Ga5P2As3 (I-4m2) was studied in PET-OMat-S (machine-learned potential), where its lowest optical phonon at the zone centre (negative if imaginary) equals 60.46 cm⁻¹. ZnTe (zinc telluride) (P6_422) (uniaxial strain ε = +2.25% along [0001]) was studied in WC, where its energy relative to the unstrained cell equals 2.667 meV/atom and its uniaxial stress, positive in tension equals 1.547 GPa. MnV3P2 (manganese vanadium phosphide) (I4mm) was studied in MS-B86bl, where its density of states within about 0.2 eV of the Fermi level equals 0.657 states/eV per atom, its spin polarisation near the Fermi level equals -11.18 % and its largest spin moment on one atom equals 3.120 μB. Sn3Ge5 (tin germanide) (Pmm2) was studied in DFT (PBEsol), where its density of states within about 0.2 eV of the Fermi level equals 0.079 states/eV per atom. intermetallic CaLaAuIn (F-43m) was studied in DFT (PBEsol), where its bulk modulus equals 57 GPa. intermetallic Ir5GaAl4 (P4/mmm) was studied in PET-MAD-S 1.6 (machine-learned potential), where its formation energy equals -0.92 eV/atom. Rb3LaCl6 (rubidium lanthanum chloride) (R-3) was studied in r2SCAN meta-GGA, where its volume equals 38.2 Å³/atom. intermetallic Rh3In4 (Cmmm) was studied in r2SCAN meta-GGA, where its volume equals 18.4 Å³/atom. intermetallic MgAgCuIn (F-43m) was studied in DFT (PBEsol), where its lowest optical phonon at the zone centre (negative if imaginary) equals 90.92 cm⁻¹. Within MACE-MPA-0 (machine-learned potential), Sc3NiAl3Si2 (P-62m) is found to have a bulk modulus of 102 GPa. ZnHgSe2 (zinc mercury selenide) (Cm) was studied in DFT (PBEsol) (remark: without LO-TO splitting), where its highest zone-center phonon frequency equals 209 cm-1. PbCdSTe (R3m) was studied in r2SCAN meta-GGA, where its lowest optical phonon at the zone centre (negative if imaginary) equals 40.30 cm⁻¹. intermetallic Au3AgZn4 (R-3m) (at 5 GPa) was studied in r2SCAN meta-GGA (remark: without LO-TO splitting), where its highest zone-center phonon frequency equals 172 cm-1. intermetallic Ti2AuAg3 (P4mm) was studied in HSEsol, where its net magnetic moment equals 0.18 μB/atom. Within r2SCAN meta-GGA, SrTa2O6 (C2/m) is found to have a formation energy of -3.24 eV/atom. Ca3SiO (Imma) was studied in r2SCAN meta-GGA, where its lattice constant a equals 6.636 Å, its lattice constant b equals 9.387 Å, its lattice constant c equals 6.658 Å, its density equals 2.631 g/cm³, its mean distance to the nearest neighbour equals 2.505 Å and its shortest distance from Ca to its first shell of neighbours equals 2.356 Å. Measurements on it find a = 6.67, b = 9.43, c = 6.67 Å (powder X-ray diffraction, on the paper's own axes). Within r2SCAN meta-GGA, HgTl2SnBr4 (mercury thallium tin bromide) (C2/m) (remark: doubtful: it includes the strain energy of another functional's geometry) is found to have a formation energy of -0.87 eV/atom. Within DFT (PBEsol), chalcostibite CuSbS2 (Pnma) (uniaxial strain ε = -1.5% along [100]) is found to have an energy relative to the unstrained cell of 1.415 meV/atom and a uniaxial stress, positive in tension of -1.517 GPa. intermetallic SrMg2Au (Cmcm) was studied in DFT (PBEsol), where its lowest optical phonon at the zone centre (negative if imaginary) equals 52.56 cm⁻¹. Within HSE06 hybrid DFT, TeO2 (Fdd2) ((001) in-plane biaxial strain of +1%) is found to have a computed band gap of 4.28 eV. In the lab, unstrained TeO2 (P41212) shows an optical gap of 3.5 eV. Within HSE06+D3(BJ), Au3SF2 (Immm) (uniaxial strain ε = +2.4% along [100]) is found to have a volume of 16.5 Å³/atom. Mg2GeZnO4 (Pmm2) was studied in DFT (PBEsol), where its lowest optical phonon at the zone centre (negative if imaginary) equals -236.9 cm⁻¹, its mean electronic relative permittivity equals 5.767 and its long-wavelength refractive index (mean over directions) equals 2.401. CsIrS2 (cesium iridium sulfide) (R3m) was studied in WC, where its mean electron effective mass equals 0.48 m_e. intermetallic WNi (Cmcm) was studied in DFT (PBEsol), where its formation energy equals -0.01 eV/atom. intermetallic Hf3Ru2Pd (P4/mmm) was studied in DFT (PBEsol) (remark: without LO-TO splitting), where its highest zone-center phonon frequency equals 192 cm-1. Within r2SCAN meta-GGA, Na2Mg2SbP (P4mm) (1/1 SL) is found to have a volume of 24.2 Å³/atom. RhCuTe4 (rhodium copper telluride) (P2/m) (at 8 GPa) was studied in r2SCAN meta-GGA, where its lowest optical phonon at the zone centre (negative if imaginary) equals 78.90 cm⁻¹. CdSe (P3121) was studied in HSE06 hybrid DFT (remark: doubtful: the cell's symmetry or starting geometry may have kept it from a lower structure), where its computed smallest direct gap equals 1.211 eV. Experimentally, CdSe (α, P63mc) has a band gap of 1.74 eV (298 K). Within DFT (PBEsol), BeZn2STeSe (C2) is found to have a bulk modulus of 67 GPa. MgMnAu3Sn (R3m) was studied in HSE06 hybrid DFT (remark: not the ground state), where its computed band gap equals 0.00 eV. Hf2TaN2 (R-3m) was studied in OFR2, where its density of states within about 0.2 eV of the Fermi level equals 0.349 states/eV per atom. Mo4GeSn3 (P-43m) was studied in TM, where its net magnetic moment equals 0.99 μB/atom.